{"compound": "ThSeS", "space_group": "P21/m, monoclinic", "method": "r²SCAN+rVV10", "heat of formation [eV/atom]": -2.24}
{"compound": "Na3BeCl5", "space_group": "Fm-3m", "method": "r²SCAN+rVV10", "heat of formation [eV/atom]": -1.91}
{"compound": "Li7N2Br", "space_group": "P-6m2, hexagonal", "method": "r²SCAN+rVV10", "heat of formation [eV/atom]": -0.72}
{"compound": "MnOs", "space_group": "Pnma, orthorhombic", "method": "GGA-PBE", "heat of formation [eV/atom]": -0.01}
{"compound": "Li5Mn3Al2O10", "space_group": "P-1, triclinic", "method": "GGA-PBE", "heat of formation [eV/atom]": -2.17}
{"compound": "PbBr2", "space_group": "P4/nmm, tetragonal", "method": "r²SCAN+rVV10", "heat of formation [eV/atom]": -0.97, "observed": "PbBr2 (orthorhombic, Pnma): formation enthalpy -278.7 kJ/mol (298 K)"}
{"compound": "monoclinic InSe", "space_group": "C2/m", "method": "vdW-DF3-opt2", "heat of formation [eV/atom]": -0.48, "observed": "InSe (phase not stated): formation enthalpy -120 kJ/mol, or -0.622 eV/atom"}
{"compound": "CsKU2Si4O14", "space_group": "Amm2, orthorhombic", "method": "r²SCAN", "heat of formation [eV/atom]": -3.12}
{"compound": "Cs2AuRhO4", "space_group": "Amm2, orthorhombic", "method": "r²SCAN", "heat of formation [eV/atom]": -0.97}
{"compound": "Sr2MgP2", "space_group": "Pnma, orthorhombic", "method": "r²SCAN", "heat of formation [eV/atom]": -1.22}
{"compound": "KMnSbO4", "space_group": "P4/nmm, tetragonal", "method": "r²SCAN+U", "heat of formation [eV/atom]": -1.82}
{"compound": "NaFe2O2N", "space_group": "Cmc21, orthorhombic", "method": "r²SCAN", "heat of formation [eV/atom]": -1.14}
{"compound": "ullmannite-type NiSbSe", "method": "GGA-PBE", "heat of formation [eV/atom]": -0.29}
{"compound": "RaMn2Bi2", "space_group": "Pnma, orthorhombic", "method": "r²SCAN", "heat of formation [eV/atom]": -0.46}
{"compound": "Mg2Ir5B2As", "space_group": "P4/mbm, tetragonal", "method": "r²SCAN", "heat of formation [eV/atom]": -0.46}
{"compound": "CaAu4In2", "space_group": "Fmmm, orthorhombic", "method": "r²SCAN", "heat of formation [eV/atom]": -0.39}
{"compound": "BeCr2S4", "space_group": "Imma", "method": "r²SCAN", "heat of formation [eV/atom]": -1.05}
{"compound": "Sc2Hf2ZrPt5", "space_group": "P4/mmm, tetragonal", "method": "r²SCAN", "heat of formation [eV/atom]": -1.12}
{"compound": "KCuZr2S4", "space_group": "R-3m", "method": "r²SCAN", "heat of formation [eV/atom]": -1.46}
{"compound": "CsFe(SeO4)2", "space_group": "P-3m1, trigonal", "method": "r²SCAN+U", "heat of formation [eV/atom]": -1.20}
{"compound": "Ti3W3P2", "space_group": "Fmm2, orthorhombic", "method": "GGA-PBE", "heat of formation [eV/atom]": -0.61}
{"compound": "HgPt2I6", "space_group": "P-1, triclinic", "method": "r²SCAN+rVV10", "heat of formation [eV/atom]": -0.16}
{"compound": "CsPb2InO6", "space_group": "C2/m, monoclinic", "method": "r²SCAN", "heat of formation [eV/atom]": -1.32}
{"compound": "Zr5VSb3", "space_group": "P63/mcm, hexagonal", "method": "GGA-PBE", "heat of formation [eV/atom]": -0.50}
{"compound": "Ba3SrI8", "space_group": "I4/mmm, tetragonal", "method": "r²SCAN", "heat of formation [eV/atom]": -2.03}
{"compound": "Ba4I3ClF4", "space_group": "P4mm", "method": "r²SCAN", "heat of formation [eV/atom]": -3.29}
{"compound": "TbNi2Sb2", "space_group": "P4/nmm", "method": "r²SCAN", "heat of formation [eV/atom]": -0.61}
{"compound": "NaOsMoO6", "space_group": "P3, trigonal", "method": "r²SCAN+U", "heat of formation [eV/atom]": -1.62}
{"compound": "BiSI", "space_group": "F-43m, cubic", "method": "r²SCAN", "heat of formation [eV/atom]": -0.48, "observed": "BiSI (Pnma): formation enthalpy -116.3 kJ/mol (powder, 298 K, decomposition pressure measurements)"}
{"compound": "BaThO3", "space_group": "Cmcm, orthorhombic", "method": "r²SCAN", "heat of formation [eV/atom]": -3.54}
{"compound": "CsI", "space_group": "P63/mmc, hexagonal", "method": "r²SCAN", "heat of formation [eV/atom]": -1.71, "observed": "CsI (Pm-3m): formation enthalpy -342 kJ/mol, or -1.77 eV/atom (298 K)"}
{"compound": "Ba2FeMoO6", "space_group": "P63mc, hexagonal", "method": "r²SCAN", "heat of formation [eV/atom]": -2.54}